When LiAg2Si (Fm-3m, cubic) is calculated with r2SCAN, the density is 6.874 g/cm³, the mean distance to the nearest neighbour is 2.699 Å, the lattice constant a is 6.234 Å and the mean distance from the Ag site to its 8 nearest neighbours is 2.699 Å.
We ran r2SCAN on ScZr2Si (I-4m2, tetragonal) and found that its density is 5.302 g/cm³, its mean distance to the nearest neighbour is 2.937 Å, its lattice constant a is 4.153 Å, its lattice constant c is 9.278 Å and its mean distance from the Si site to its 12 nearest neighbours is 3.054 Å.
Experiment gives TiPt (Pmma) a = 4.55 Å (powder, X-ray diffraction, on the paper's own axes). When B19 TiPt (Pmma, orthorhombic) is calculated with r2SCAN, the density is 13.08 g/cm³, the mean distance to the nearest neighbour is 2.740 Å, the lattice constant a is 4.603 Å, the lattice constant b is 2.761 Å, the lattice constant c is 4.852 Å and the mean distance from the Pt site to its 12 nearest neighbours is 2.793 Å.
We ran r2SCAN on CuAg3O2 (C2/m) and found that its density is 7.864 g/cm³, its mean distance to the nearest neighbour is 2.042 Å, its mean distance from Cu to its 2 nearest neighbours is 1.820 Å and its mean distance from Ag to its 2 nearest neighbours is 2.264 Å.
We ran r2SCAN on Ag2CaSnS4 (I-42m, tetragonal) and found that its density is 4.077 g/cm³, its mean distance to the nearest neighbour is 2.487 Å, its lattice constant a is 6.169 Å, its lattice constant c is 10.76 Å and its mean distance from the Ca site to its 4 nearest neighbours is 2.759 Å.
When Al3Rh3Ni2PdZn3 (Imm2, orthorhombic) is calculated with PBEsol, the density is 8.771 g/cm³, the mean distance to the nearest neighbour is 2.523 Å, the lattice constant a is 4.177 Å, the lattice constant b is 12.53 Å, the lattice constant c is 5.857 Å and the mean distance from Pd to its 8 nearest neighbours is 2.593 Å.
We ran r2SCAN on TiAuNiAl (F-43m) and found that its density is 9.418 g/cm³, its mean distance to the nearest neighbour is 2.665 Å, its lattice constant a is 6.154 Å and its mean distance from the Au site to its 8 nearest neighbours is 2.665 Å.
When Y2BiO2 (I4/mmm, tetragonal) (uniaxial strain ∥ [100]: +3%) is calculated with r2SCAN (remark: doubtful: the k-mesh, or the interpolation on it, may be too coarse), the density is 6.829 g/cm³, the shortest distance from Y to its first shell of neighbours is 2.209 Å and the mean transverse strain is -1.038 %.
We ran r2SCAN on ordered CdSe0.5S0.5 (P3m1, trigonal) ((3+3) SL) and found that its density is 5.146 g/cm³, its mean distance to the nearest neighbour is 2.586 Å, its lattice constant a is 4.251 Å, its lattice constant c is 20.77 Å, its mean distance from S to its 4 nearest neighbours is 2.566 Å and its mean distance from Se to its 4 nearest neighbours is 2.638 Å.
We ran r2SCAN on ordered Ba0.25Ca0.75Se (Pm-3m, cubic) and found that its density is 4.055 g/cm³, its mean distance to the nearest neighbour is 3.085 Å, its lattice constant a is 6.170 Å, its mean distance from Ba to its 6 nearest neighbours is 3.085 Å and its mean distance from Ca to its 6 nearest neighbours is 3.085 Å.
We ran HSE06 on BaSr5O2S4 (Cm, monoclinic) and found that its density is 4.146 g/cm³, its mean distance to the nearest neighbour is 2.798 Å, its lattice constant a is 21.40 Å, its lattice constant b is 4.059 Å, its lattice constant c is 7.181 Å and its β of the conventional cell is 109.2 °.
We ran HSE06 on ordered PbSe1.5S0.5 (Pm, monoclinic) and found that its density is 6.116 g/cm³, its mean distance to the nearest neighbour is 2.478 Å, its lattice constant a is 5.496 Å, its lattice constant b is 4.509 Å, its lattice constant c is 7.488 Å and its β of the conventional cell is 90.93 °.
We ran r2SCAN on OsIr3 (Cmmm, orthorhombic) and found that its density is 22.51 g/cm³, its mean distance to the nearest neighbour is 2.708 Å, its lattice constant a is 5.429 Å, its lattice constant b is 7.698 Å, its lattice constant c is 2.708 Å and its mean distance from the Os site to its 12 nearest neighbours is 2.715 Å.
When ordered InP0.8As0.2 (I-4m2, tetragonal) is calculated with r2SCAN, the density is 4.886 g/cm³, the mean distance to the nearest neighbour is 2.569 Å, the lattice constant a is 4.206 Å, the lattice constant c is 29.70 Å and the mean distance from the In site to its 4 nearest neighbours is 2.575 Å.
We ran PBEsol on Zn2SbBr (P-4m2, tetragonal) and found that its density is 5.003 g/cm³, its mean distance to the nearest neighbour is 2.588 Å, its lattice constant a is 4.479 Å, its lattice constant c is 5.501 Å and its mean distance from the Sb site to its 4 nearest neighbours is 2.543 Å.
When Ba4B2O6BrCl (P3m1, trigonal) is calculated with HSE06, the density is 4.513 g/cm³, the mean distance to the nearest neighbour is 2.034 Å, the lattice constant a is 5.503 Å, the lattice constant c is 10.98 Å, the mean distance from Br to its 5 nearest neighbours is 3.364 Å and the mean distance from Cl to its 5 nearest neighbours is 3.341 Å.
When AuCu2VSe4 (P-42m) is calculated with r2SCAN, the density is 6.134 g/cm³, the mean distance to the nearest neighbour is 2.398 Å, the lattice constant a is 5.637 Å, the lattice constant c is 5.887 Å and the mean distance from the Au site to its 4 nearest neighbours is 2.571 Å.
When Sc3CuAl3Ge2 (P-62m, hexagonal) is calculated with r2SCAN, the density is 4.561 g/cm³, the mean distance to the nearest neighbour is 2.615 Å, the lattice constant a is 6.732 Å, the lattice constant c is 3.939 Å and the mean distance from the Cu site to its 9 nearest neighbours is 2.594 Å.
When V2Mo2SSe7 (P3m1, trigonal) is calculated with r2SCAN+rVV10, the density is 6.010 g/cm³, the mean distance to the nearest neighbour is 2.488 Å, the lattice constant a is 3.299 Å, the lattice constant c is 25.75 Å and the mean distance from the V site to its 6 nearest neighbours is 2.481 Å.
In experiments on Nd3InN (Pm-3m), a = 4.98 Å (cubic). We ran PBEsol on Nd3InN (Pm-3m) and found that its density is 8.009 g/cm³, its mean distance to the nearest neighbour is 2.644 Å, its lattice constant a is 4.883 Å and its mean distance from the In site to its 12 nearest neighbours is 3.453 Å.
Experiment gives Ru2Si (orthorhombic, Pnma) a density of 9.75 g/cm³. We ran r2SCAN on Ru2Si (Fm-3m, cubic) and found that its density is 8.746 g/cm³, its mean distance to the nearest neighbour is 2.421 Å, its lattice constant a is 5.592 Å and its mean distance from the Ru site to its 4 nearest neighbours is 2.421 Å.
We ran r2SCAN on Ti3Si (I4/mmm, tetragonal) and found that its density is 4.563 g/cm³, its mean distance to the nearest neighbour is 2.715 Å, its lattice constant a is 3.840 Å, its lattice constant c is 8.477 Å and its mean distance from the Si site to its 12 nearest neighbours is 2.811 Å.
We ran r2SCAN on RbKZnO2 (I4mm, tetragonal) and found that its density is 3.412 g/cm³, its mean distance to the nearest neighbour is 2.139 Å, its lattice constant a is 4.019 Å, its lattice constant c is 13.37 Å and its mean distance from the Zn site to its 2 nearest neighbours is 1.741 Å.
When KRb3H4Po4 (Imm2, orthorhombic) is calculated with PBEsol, the density is 4.922 g/cm³, the mean distance to the nearest neighbour is 2.347 Å, the lattice constant a is 5.955 Å, the lattice constant b is 12.80 Å, the lattice constant c is 10.05 Å and the mean distance from the K site to its 4 nearest neighbours is 3.114 Å.
We ran HSE06 on Ra4TeSeF4 (Cmmm, orthorhombic) and found that its density is 7.035 g/cm³, its mean distance to the nearest neighbour is 2.920 Å, its lattice constant a is 6.235 Å, its lattice constant b is 14.41 Å, its lattice constant c is 6.236 Å and its mean distance from Te to its 20 nearest neighbours is 4.053 Å.
We ran r2SCAN on Ti3CuN (P63/mmc) and found that its density is 5.518 g/cm³, its mean distance to the nearest neighbour is 2.199 Å, its lattice constant a is 5.617 Å, its lattice constant c is 4.872 Å and its mean distance from the Cu site to its 12 nearest neighbours is 2.861 Å.
We ran r2SCAN on LaPtAsO6 (P312) and found that its density is 7.182 g/cm³, its mean distance to the nearest neighbour is 1.930 Å, its lattice constant a is 5.097 Å, its lattice constant c is 5.189 Å and its mean distance from the As site to its 6 nearest neighbours is 1.847 Å.
We ran r2SCAN on Hf2NbN2 (R3m) and found that its density is 11.89 g/cm³, its mean distance to the nearest neighbour is 2.245 Å, its lattice constant a is 3.111 Å, its lattice constant c is 23.89 Å and its mean distance from the Nb site to its 6 nearest neighbours is 2.230 Å.
We ran r2SCAN on LuAlTa2O8 (P2/m) and found that its density is 8.336 g/cm³, its mean distance to the nearest neighbour is 1.966 Å, its lattice constant a is 4.667 Å, its lattice constant b is 3.101 Å, its lattice constant c is 9.523 Å and its β of the conventional cell is 90.80 °.
When Hf4PdAg (Cmmm) is calculated with r2SCAN, the density is 12.95 g/cm³, the mean distance to the nearest neighbour is 2.942 Å, the lattice constant a is 4.518 Å, the lattice constant b is 11.66 Å, the lattice constant c is 4.520 Å and the mean distance from the Hf site to its 12 nearest neighbours is 3.065 Å.
When Ag2ZnGeTe4 (I-42m, tetragonal) is calculated with r2SCAN, the density is 5.858 g/cm³, the mean distance to the nearest neighbour is 2.674 Å, the lattice constant a is 6.149 Å, the lattice constant c is 12.96 Å and the mean distance from the Ag site to its 4 nearest neighbours is 2.760 Å.
When Au4Sn (I4/m) is calculated with r2SCAN, the density is 16.18 g/cm³, the mean distance to the nearest neighbour is 2.942 Å, the lattice constant a is 6.672 Å, the lattice constant c is 4.181 Å and the mean distance from Au to its 12 nearest neighbours is 2.974 Å.